With r²SCAN+rVV10, we obtain for RhZn3Sb3 (space group C2/m) an energy of formation of -0.2 eV per atom.
With r²SCAN+rVV10, we obtain for CoCu2GeAs3 (space group C2/m) a density of 7.36 g/cm³, an energy above competing phases of 113 meV/atom, a cohesive energy of 3.85 eV/atom and a states at Fermi level of 0.20 per eV per atom.
With r2SCAN, we obtain for monoclinic BeB10C4 (space group C2) an energy of formation of 0.0 eV per atom.
Calculations on the (103) surface of TaNb3Be4B4 (space group Pmm2) with r2SCAN yield a surface energy of 3.6 J/m².
Calculations on tetragonal NiScSe (space group I4/mmm) with r²SCAN+rVV10 yield an energy of formation of -1.0 eV per atom.
With r²SCAN+rVV10, we obtain for monoclinic InGaSb4 (space group C2/m) an energy of formation of -0.1 eV per atom.
Calculations on tetragonal LiHg2FeTe4 (space group I-42m) with r²SCAN+rVV10 yield a volume of 32 Å³ per atom.
Calculations on monoclinic Nb8Si (space group C2/m) with r2SCAN yield a volume of 18 Å³ per atom.
With r²SCAN+DMFT at 600 K with a fixed double counting, paramagnetic, we obtain for cubic TiFeIrSi (space group F-43m) (double counting: fixed, bands: r2scan, kelvin: 600) a paramagnet's gap by DMFT of 0.0 eV, a paramagnet's largest lasting local moment along one axis by DMFT of 1.11 μB and a largest instantaneous local moment along one axis by DMFT of 1.84 μB.
Calculations on FeAl (space group P21/m) with r2SCAN yield an energy of formation of -0.2 eV per atom. Experiment gives FeAl (Pm-3m) a formation enthalpy of -50 kJ/mol, or -0.26 eV/atom (thermochemical measurement).
Calculations on orthorhombic Ga2SiS5 (space group Imm2) with r²SCAN+rVV10 yield an energy of formation of -0.8 eV per atom.
Calculations on monoclinic CuAu2TiSe4 (space group P2/m) with r²SCAN+rVV10 yield an energy of formation of -0.5 eV per atom.
With r2SCAN, we obtain for trigonal TiWSn2 (space group P-3m1) a net moment of 0.1 μB per atom.
Calculations on tetragonal Nb6WBi (space group I4/mmm) with r2SCAN yield a volume of 18 Å³ per atom.
With r²SCAN+rVV10, we obtain for monoclinic NaSnSiN3 (space group Cc) (without spin polarization) a density of 4.59 g/cm³ and a cohesive energy of 4.63 eV/atom.
Calculations on monoclinic NaAl(SeO4)2 (space group C2/m) with r2SCAN yield a density of 3.68 g/cm³, an energy above competing phases of -16 meV/atom and a cohesive energy of 4.16 eV/atom.